How well do first-principles methods describe C4H18N2O9P2Zn (P-1)?

Volume. Measurements give 8.90 Å³/atom (295 K, diffraction). Calculations give 8.51 Å³/atom with r2SCAN+rVV10.